| formula | symmetry | case | method | remark | result | measured |
|---|---|---|---|---|---|---|
| Sr$_{5}$Bi$_{2}$OSe | P4/mmm, #123 | - | DFT-PBEsol | - | bulk modulus 41 GPa | - |
| AlGaSSe$_{2}$ | Cm, #8 | Cm ordering, 57% unlike pairs | GW (G0W0@r2SCAN) | - | calculated band gap 3.2 eV | - |
| C$_{7}$H$_{12}$Cl$_{6}$N$_{6}$O$_{6}$ | C2, #5 | 3 GPa | PET-OMat-S+D3(BJ) (machine-learned potential) | - | volume 10 Å³ per atom | C7H12Cl6N6O6 (C2) at ambient pressure: volume = 12.30 Å³/atom (295 K, diffraction) |
| FeCoNi$_{14}$ | Amm2, #38 | - | optPBE-vdW | doubtful: it includes the strain energy of another functional's geometry | formation energy 0.0 eV per atom | - |